DFT results

| crystal | symmetry | case | functional | remark | result | measured |
|---|---|---|---|---|---|---|
| ScH2F | P4/mmm | - | PET-MAD-S 1.6 (machine-learned potential) | - | lowest optical phonon at the zone centre (negative if imaginary) -184.9 cm⁻¹ | - |
| Mg2CdZnSe4 | Pm, No. 6 | -1% uniaxial strain along [100] | r2SCAN+D3(BJ) | - | volume 25 Å³/atom | - |
| Ge5SiN8 | Pm, No. 6 | +2.4% shear strain between [010] and [001] | DFT-PBE | - | energy relative to the unstrained cell 1.590 meV/atom; shear stress 1.719 GPa | - |
| Ni4MgGe | P-6m2, No. 187 | at 15 GPa | DFT-PBEsol | - | computed band gap 0.0 eV | - |
| Fe4Ni | I4/mmm, No. 139 | - | DFT-PBEsol | - | net magnetic moment 2.2 μB/atom | Fe0.8Ni0.2 (alloy): saturation moment per atom 2.22 μB |
| ZrNbCN | Pmm2, No. 25 | - | PET-OMat-S (machine-learned potential) | - | formation energy -0.7 eV/atom | - |
| NbWTi2O8 | Pm, No. 6 | -1% biaxial strain in the (001) plane | PET-OMat-S (machine-learned potential) | - | volume 11 Å³/atom | - |
| ZnHgSeTe | R3m, No. 160 | - | DFT-PBEsol | - | density 6.904 g/cm³; mean distance to the nearest neighbour 2.608 Å; lattice constant a 4.302 Å; lattice constant c 42.55 Å; mean distance from the Zn site to its 4 nearest neighbours 2.606 Å | - |
| Rb2Na2PBr | P4mm, No. 99 | - | DFT-PBE | - | volume 34 Å³/atom | - |
| CrNbS4 | P-6m2, No. 187 | +2.4% biaxial strain in the (0001) plane, other dimensions held | DFT-PBE | doubtful | density of states within about 0.2 eV of the Fermi level 0.602 states/eV per atom | - |
| PdAu | R-3m, No. 166 | +0.8% biaxial strain in the (0001) plane | DFT-r2SCAN | - | computed band gap 0.0 eV | - |
| LiRu3Si2 | P6/mmm | - | DFT-PBEsol | - | volume 15 Å³/atom | - |
| MoRe3 | P6_3/mmc, No. 194 | - | revPBE | - | density of states within about 0.2 eV of the Fermi level 1.046 states/eV per atom | - |
| Zn2SeO | P3m1 | - | MACE-MPA-0 (machine-learned potential) | - | lowest optical phonon at the zone centre (negative if imaginary) 37.54 cm⁻¹ | - |
| Co5Cu3 | Fmm2, No. 42 | - | SevenNet-0 (machine-learned potential) | - | bulk modulus 150 GPa | - |
| zinc-blende aluminum antimonide | - | +0.5% uniaxial strain along [111] | PBE+D3 | doubtful: the k-points may have missed a band edge, or a crossing of bands | mean electron effective mass 0.35 m_e | unstrained AlSb (F-43m): electron mass 0.3 m_e (approximate) |
| Zr2Nb3C2N3 | R3m, No. 160 | - | PET-OMat-S (machine-learned potential) | - | shear modulus (Hill average) 139.4 GPa; Young's modulus (Hill average) 353.5 GPa; elastic constant C11 429.8 GPa; elastic constant C12 151.5 GPa; elastic constant C13 180.0 GPa; elastic constant C33 402.5 GPa | - |
| Eu2ZnP2 | Cmc2_1, No. 36 | - | PBE+U | - | computed gap between filled and empty bands at the mesh's k-points, which can be wider than the band gap (0 if under 0.1 eV) 0.00 eV | - |
| B1 zirconium nitride | - | - | DFT-PBE | - | density of states within about 0.2 eV of the Fermi level 0.338 states/eV per atom; mean Fermi velocity 10.14 10⁵ m/s; shear modulus (Hill average) 149.2 GPa; Young's modulus (Hill average) 373.3 GPa; elastic constant C11 525.6 GPa; elastic constant C12 111.9 GPa | shear modulus 160 GPa, Young's modulus 340 GPa (sound velocity), C11 471 GPa (rock salt), C12 88 GPa (rock salt) |
| YGa2AlO6 | R3 | - | SevenNet-l3i5 (machine-learned potential) | - | formation energy -2.5 eV/atom | - |
| MnFeCoNi | Pmmm, No. 47 | - | DFT-PBE | - | formation energy 0.0 eV/atom | - |
| Li4NiPdAs4 | C2/m, No. 12 | +0.5% biaxial strain in the (001) plane | DFT (LDA) | - | volume 17 Å³/atom | - |
| TaWS4 | Cm, No. 8 | - | optB88-vdW | - | volume 19 Å³/atom | - |
| Pt2AuAg | P2/m, No. 10 | +5.4% shear strain between [010] and [001] | PET-MAD-S 1.6 (machine-learned potential) | - | energy relative to the unstrained cell 4.743 meV/atom; shear stress 1.824 GPa | - |
| MgSiPAs | R3m, No. 160 | - | DFT-PBEsol | - | lattice constant a 3.894 Å; lattice constant c 20.28 Å; density 2.961 g/cm³; mean distance to the nearest neighbour 2.349 Å; shortest distance from P to its first shell of neighbours 2.410 Å; longest distance from P to its first shell of neighbours 2.582 Å | - |
| CoNiAl2 | Pm, No. 6 | - | PET-OMat-S (machine-learned potential) | - | lowest optical phonon at the zone centre (negative if imaginary) 81.19 cm⁻¹ | - |
| CaAl2Si2-type BaCd2As2 | - | - | HSE03 | - | computed smallest direct gap 0.788 eV | band gap 0.73 eV (powder, photoluminescence) |
| rock-salt NaBr | Fm-3m | at 1.5 GPa | HSE06@PBE | - | computed smallest direct gap 5.514 eV | NaBr (NaCl structure, Fm-3m) at ambient pressure: band gap 7.5 eV |
| Mg7La | P4/mmm | +2% biaxial strain in the (001) plane | DFT-PBEsol | - | strain normal to the (001) plane -2.222 % | - |
| Cd3ZnSe4 | P3m1, No. 156 | - | PW91 | - | hole mass (harmonic mean over directions) 0.202 m_e | - |
| CdMnTe2 | P3m1, No. 156 | - | r2SCAN+rVV10 | not the ground state | hole mass (harmonic mean over directions) 0.256 m_e; largest spin moment on one atom 4.440 μB | - |
| InGa3Al2N6 | P3m1, No. 156 | - | SevenNet-0 (machine-learned potential) | - | bulk modulus 175 GPa | - |